Computed values

With r2SCAN, we obtain for Ti2AlN (P63/mmc) a cell volume per atom of 13.1 Å3/atom.
Calculations on Bi3Sb2Te2 (C2/m) with r2SCAN yield a cell volume per atom of 35.7 Å3/atom.
Calculations on triclinic I5 Nb1 (P-1, no. 2) (at a pressure of 2 GPa) with PET-OMat-S+D3(BJ) (machine-learned potential) yield a cell volume per atom of 33.4 Å3/atom. Experiment gives I5 Nb1 (P-1) at ambient pressure a volume of 37.95 Å³/atom (diffraction).
With MACE-MPA-0 (machine-learned potential), we obtain for UFe2P2 (P4/nmm) (+1.5% biaxial strain in the (001) plane) a cell volume per atom of 13.6 Å3/atom.
Calculations on infinite-layer CaCuO2 with r2SCAN yield a cell volume per atom of 11.6 Å3/atom.
Calculations on cubic Ni7 Rh1 (Fm-3m, no. 225) (ε_biax = -1.6% in the (001) plane) with LDA yield a cell volume per atom of 10.4 Å3/atom.
Calculations on fluorite-type PtSn2 with HSE06 yield a cell volume per atom of 22.5 Å3/atom. Measurements on PtSn2 (Fm-3m) find a volume of 22.25 Å³/atom (diffraction).
Calculations on orthorhombic As1 Ir1 Te1 (Pmn2_1, no. 31) with PBEsol yield a cell volume per atom of 20.4 Å3/atom.
Calculations on hexagonal Sb3 Se4 (P6_3/m, no. 176) with HSE06 yield a cell volume per atom of 28.0 Å3/atom.
Calculations on α-SrSiO3 (ε_biax = -1% in the (010) plane) with PBEsol yield a cell volume per atom of 14.7 Å3/atom. When unstrained SrSiO3 (C2/c) is measured, the volume is 14.87 Å³/atom (293 K, diffraction).
With PBEsol, we obtain for orthorhombic Ba1 Ca1 Hg1 P2 (Cmc2_1, no. 36) a cell volume per atom of 25.5 Å3/atom.
Calculations on C18H22Al2O4Se2 (P-1) (at 1 GPa) with PET-OMat-S+D3(BJ) (machine-learned potential) yield a cell volume per atom of 9.9 Å3/atom. Experiment gives C18H22Al2O4Se2 (P-1) at ambient pressure a volume of 11.39 Å³/atom (163 K, diffraction).
With PET-OMat-S (machine-learned potential), we obtain for tetragonal Ag3 Bi1 Se4 (I-42m, no. 121) a cell volume per atom of 29.1 Å3/atom.
Calculations on orthorhombic Ag1 Au1 Cs2 S2 (Ama2, no. 40) with PBEsol yield a cell volume per atom of 28.1 Å3/atom.
Calculations on TiPtAl2 (P21/m) with r2SCAN+rVV10 yield a cell volume per atom of 15.1 Å3/atom.
Calculations on monoclinic Br2 Cl4 H1 Os1 (C2/m, no. 12) (ε_biax = -2% in the (100) plane) with rev-vdW-DF2 yield a cell volume per atom of 23.4 Å3/atom.
Calculations on orthorhombic As1 Au1 S1 (Pca2_1, no. 29) with rev-vdW-DF2 yield a cell volume per atom of 21.9 Å3/atom.
With r2SCAN, we obtain for orthorhombic As1 Cd2 Cs4 Mg2 Sb3 (Fmm2, no. 42) (at a pressure of 1 GPa) a cell volume per atom of 34.0 Å3/atom.
Calculations on cubic Ba1 O6 Sr1 Ti1 Zr1 (F-43m, no. 216) (+3% uniaxial deformation along [001]) with PET-OMAD-S (machine-learned potential) yield a cell volume per atom of 13.4 Å3/atom.
Calculations on Sr3HfTiO7 (I4mm) with SevenNet-0 (machine-learned potential) yield a cell volume per atom of 14.2 Å3/atom.
Calculations on tetragonal Ru1 V6 W1 (P4/mmm, no. 123) with r2SCAN yield a cell volume per atom of 13.5 Å3/atom.
With PBEsol, we obtain for Nb6InGa (Pm-3) a cell volume per atom of 17.5 Å3/atom.
Calculations on monoclinic Co2 Ni3 Pd2 (C2/m, no. 12) with PBEsol yield a cell volume per atom of 11.7 Å3/atom.
With PBEsol, we obtain for In4AlN4As (R3m) (+1.2% uniaxial strain along [0001]) a cell volume per atom of 16.5 Å3/atom.